| formula | space group | theory | net magnetic moment [μB per atom] | observed |
|---|---|---|---|---|
| CuMnGeS₄ | Imma, #74 | DFT-r2SCAN | 0.49 | - |
| GdCrTeO6 | P-31c | r²SCAN+U | 0.00 | - |
| Ce2Br5 | P21/m | r²SCAN+U | 0.43 | - |
| Sc2V4O9 | P2/c | r²SCAN+U | 0.00 | - |
| Zn₄MnSe₅ | Cm, #8 | DFT-r2SCAN | 0.00 | - |
| RbK2GdV2O8 | P-3m1 | DFT-r2SCAN | 0.50 | - |
| V₆Al₂C | Immm, #71 | DFT-r2SCAN | 0.00 | - |
| hexagonal FeGe | P6/mmm, #191 | DFT-r2SCAN | 0.00 | FeGe (B20, P213): saturation moment per atom = 0.5 μB (bulk, field-saturated helimagnet) |
| 4H-NbSe2 | P-6m2 | r²SCAN+rVV10 | 0.29 | - |
| FePO4 | Pna21 | r²SCAN+U | 0.00 | - |
| CoGe(BO3)2 | R-3 | r²SCAN+U | 0.30 | - |
| LaCrO₃ | Pm3̄m, #221 | r²SCAN+U | 0.00 | - |
| Cu₂Ge₃O₈ | C2/m, #12 | DFT-r2SCAN | 0.00 | - |
| BaCrSi4O10 | P4/ncc | r²SCAN+U | 0.00 | - |
| 6H-Ba₃CoSb₂O₉ | - | r²SCAN+U | 0.00 | saturation moment per atom = 0.1293 μB (single crystal, in a saturating field, along c, 1.3 K, pulsed-field magnetization above the 32.8 T saturation field) |
| Mn2CoSn | Imm2 | DFT-r2SCAN | 0.00 | Mn2CoSn (F-43m): saturation moment per atom = 0.745 μB (polycrystal, 5 K, SQUID) |
| MnFe₇ | I4/mmm, #139 | DFT-r2SCAN | 2.79 | - |
| NiSnF6 | R-3 | r²SCAN+U | 0.00 | - |
| SrMo(BO₃)₂ | R3̄, #148 | r²SCAN+U | 0.20 | - |
| La₂FeGaO₆ | P2₁/c, #14 | r²SCAN+U | 0.00 | - |
| Ce₃MgAlS₇ | P6₃, #173 | DFT-r2SCAN | 0.25 | - |
| CaV₄O₈ | Cm, #8 | r²SCAN+U | 0.00 | - |
| BiCu₂F₆ | C2/m, #12 | DFT-r2SCAN | 0.11 | - |
| Sr₆MgRu₂O₁₂ | C2/m, #12 | DFT-r2SCAN | 0.00 | - |